First-principles data

Task: estimate the DFT (LDA) result for Li5SbO4 (C2/m).
Answer: E_form -1.88 eV atom⁻¹

Task: estimate the PET-OMat-S (machine-learned potential) result for Ge2SnSeTe2 (Immm).
Answer: E_form -0.18 eV atom⁻¹

Task: estimate the DFT (LDA) result for Mn1 Sb1 Ti1 (No. 129) (remark: doubtful: it includes the strain energy of another functional's geometry).
Answer: E_form -0.36 eV atom⁻¹

Task: estimate the r2SCAN+rVV10 result for Cd3 La1 Zr2 (No. 123) (remark: doubtful: it includes the strain energy of another functional's geometry).
Answer: E_form -0.18 eV atom⁻¹

Q: What does SCAN give for Al4 As4 P1 Sb1 (No. 44) (remark: doubtful: it includes the strain energy of another functional's geometry)?
A: The E_form is -0.35 eV atom⁻¹.

Task: estimate the DFT (r2SCAN) result for Ir2 Mo1 Ti3 (No. 164) (remark: doubtful: it includes the strain energy of another functional's geometry).
Answer: E_form -0.85 eV atom⁻¹

Q: What does rev-vdW-DF2 give for Hf2 Pt3 S1 Se9 (No. 8)?
A: The E_form is -0.75 eV atom⁻¹.

Q: What does PET-OMat-S (machine-learned potential) give for Ga2 Ir1 Mn2 Ni3 (No. 115)?
A: The E_form is -0.33 eV atom⁻¹.

Q: What does SevenNet-l3i5 (machine-learned potential) give for Hf1 Ni3 P4 Pd1 Zr2 (No. 6)?
A: The E_form is -1.02 eV atom⁻¹.

Q: What does hybrid DFT (HSE06) give for P1 Sc5 Se4 (No. 87) (remark: doubtful: it includes the strain energy of another functional's geometry)?
A: The E_form is -1.80 eV atom⁻¹.

Task: estimate the WC result for Cu1 Sr1 (No. 194).
Answer: E_form -0.06 eV atom⁻¹

Task: estimate the DFT (LDA) result for Mo1 Te8 Ti1 W2 (No. 156) (remark: doubtful: it includes the strain energy of another functional's geometry).
Answer: E_form -0.19 eV atom⁻¹

Q: What does DFT-PBEsol give for Ba2RuFeO6 (Fm-3m)?
A: The E_form is -1.98 eV atom⁻¹.

Task: estimate the DFT (LDA) result for In8As7Sb (P-4m2).
Answer: E_form -0.19 eV atom⁻¹

Task: estimate the DFT (r2SCAN) result for La1 O2 (No. 225) (remark: doubtful: a missing or small moment may come from starting with too little spin, or none).
Answer: E_form -2.86 eV atom⁻¹

Task: estimate the rev-vdW-DF2 result for CaNb2In4 (I4/mmm).
Answer: E_form -0.11 eV atom⁻¹

Q: What does DFT-PBEsol give for Ag3 As1 Se3 (No. 161)?
A: The E_form is -0.04 eV atom⁻¹.
In the lab, it shows a formation enthalpy of -101.8 kJ/mol (powder, 298 K, EMF with solid electrolyte).

Q: What does DFT (r2SCAN) give for Se4 V2 Zn1 (No. 12)?
A: The E_form is -0.73 eV atom⁻¹.

Q: What does r2SCAN+D3(BJ)-ATM give for Pd5Cu3 (P63/mcm)?
A: The E_form is 0.04 eV atom⁻¹.

Q: What does MACE-MPA-0 (machine-learned potential) give for Co1 Ru2 Si1 (No. 216)?
A: The E_form is 0.02 eV atom⁻¹.

Task: estimate the MACE-MPA-0 (machine-learned potential) result for Bi1 In4 (No. 164).
Answer: E_form 0.02 eV atom⁻¹

Task: estimate the PET-MAD-S 1.6 (machine-learned potential) result for SnWSSe3 (Pm) (remark: doubtful: it includes the strain energy of another functional's geometry).
Answer: E_form -0.40 eV atom⁻¹

Task: estimate the TM result for Ag1 Ba1 Li1 Se2 (No. 67).
Answer: E_form -1.15 eV atom⁻¹

Task: estimate the MACE-MPA-0 (machine-learned potential) result for Cr2 Rh3 (No. 139).
Answer: E_form -0.07 eV atom⁻¹